DFT results

[HSE06] K₂CaSnSe₄ in I4̄2m, tetragonal: theoretical minimum direct band gap = 2.95 eV
[r²SCAN+rVV10] In₃SeS₄ in Cm, monoclinic: theoretical density = 4.61 g/cm3, E_coh = 3.49 eV per atom, N(EF) = 0.159 per eV per atom
[r²SCAN+rVV10] InGa₃Te₄(011̄5) surface in R3m, rhombohedral (remark: may be polar): surface formation energy = 0.42 J m⁻²
[r²SCAN+rVV10] indium(I) chloride(321) surface in Pm3̄m, cubic (remark: perhaps lowered by a distortion): surface formation energy = 0.22 J m⁻²
[r²SCAN+rVV10] Ba5Zn3O in P4/nmm: magnetization M = 0.00 μ_B/atom
[r²SCAN] H-LaBO3 in P21/m, (001) surface: surface formation energy = 0.67 J m⁻²
[r²SCAN] Sc₈Si₄S₅(001) surface in C2/m, monoclinic: electron work function = 5.90 eV
[r²SCAN] GdIn₃₁O₄₈ in R3̄, rhombohedral (remark: the magnetic order is undecided): magnetization M = 0.09 μ_B/atom
[r²SCAN] B₁₆C₉N₁₃ in P3̄, trigonal: magnetization M = 0.00 μ_B/atom
[r²SCAN+rVV10] NdAgThTe₄ in P2/m, monoclinic: bulk modulus K = 27 GPa
[r²SCAN+rVV10] GeSiS₃(100) surface in P2₁/c, monoclinic: surface formation energy = 0.14 J m⁻²
[r²SCAN+U] LuBi₂O₄Cl in P4/mmm, tetragonal: bulk modulus K = 80 GPa
[HSE06] strontium oxide in P6₃/mmc, hexagonal: ΔEf = -2.73 eV per atom; vs expt.: SrO (Fm-3m): formation enthalpy = -592 kJ/mol (298 K, Kubaschewski thermochemical tables)
[PBEsol] CsRaBiTeO6 in P42/mmc: bulk modulus K = 119 GPa
[r²SCAN] Ti2TcFe in R-3m, (10-14) surface: surface formation energy = 2.68 J m⁻²
[r²SCAN] W₈CdZn(001) surface in C2/m, monoclinic (remark: on (001), next to Cd): r2SCAN activation energy for H₂ dissociation from the gas phase = 1.96 eV, r²SCAN transition state energy for dissociative chemisorption of H₂ = 1.96 eV, r2SCAN energy of H₂ fragments coadsorbed on neighboring sites = 1.26 eV
[r²SCAN] MgTi4C2N3 in Immm, (010) surface: electron work function = 3.60 eV
[r²SCAN] SnB₂O₅ in P2₁/c, monoclinic: theoretical density = 5.39 g/cm3, decomposition energy (negative if stable) = 77 meV/atom, E_coh = 5.94 eV per atom
[PBEsol] Ta₇Rh₂₁Pt₁₂ in P6̄m2, hexagonal: theoretical density = 16.53 g/cm3, decomposition energy (negative if stable) = 59 meV/atom, N(EF) = 0.76 per eV per atom
[r²SCAN] Ba16LaCu7TaTe7O48 in Cmmm (remark: the magnetic order is undecided): magnetization M = 0.01 μ_B/atom
[r²SCAN+rVV10] Ta₃Ir₄Al₂Sb₃(111) surface in Fmm2, orthorhombic (remark: may be polar): surface formation energy = 2.22 J m⁻²
[r²SCAN] LuCo₂Si₂ in I4/mmm, tetragonal, elements: metals: energy cost of the most favourable interchange of two atoms of different species = 2.88 eV
[r²SCAN] Cu6Ge in R-3m, (02-21) surface: surface formation energy = 1.51 J m⁻²
[HSE06] Mn₁₁GaGe₁₁BO₃₆ in P1, triclinic: atomic volume = 11.6 A^3/atom
[r²SCAN+rVV10] Zr₂S in P4/nmm, tetragonal: theoretical density = 6.02 g/cm3, decomposition energy (negative if stable) = 90 meV/atom, E_coh = 6.21 eV per atom, N(EF) = 0.47 per eV per atom
[HSE06] Ba₆Mo₅O₂₀(AsO₄) in P1̄, triclinic: theoretical E_gap = 1.73 eV
[HSE06] Cs₂TcO₃F₃ in P6₃mc, hexagonal: theoretical E_gap = 4.61 eV
[r²SCAN] RbB₄CN₃ in P6̄2m, hexagonal: magnetization M = 0.00 μ_B/atom
[an independent-particle absorption spectrum (r²SCAN, shifted to HSE06's gap)] KNbO2 in P63/mmc, gap: HSE06, wavelength: 589, thickness: 500: theoretical energy of the absorption threshold above the fundamental gap = 0.43 eV, n(589 nm) = 3.17, birefringence at 589 nm = 1.380
[HSE06] Be3As2 in I-42d: atomic volume = 14.6 A^3/atom
[HSE06] Mg₂HfZrO₆ in R3, rhombohedral: optical dielectric constant = 3.60, lowest optical phonon frequency at Γ = 153 cm^-1, highest zone-centre vibrational frequency including the LO shift = 737 cm^-1
[r²SCAN] TlZnBO₃ in P1̄, triclinic: bulk modulus K = 19 GPa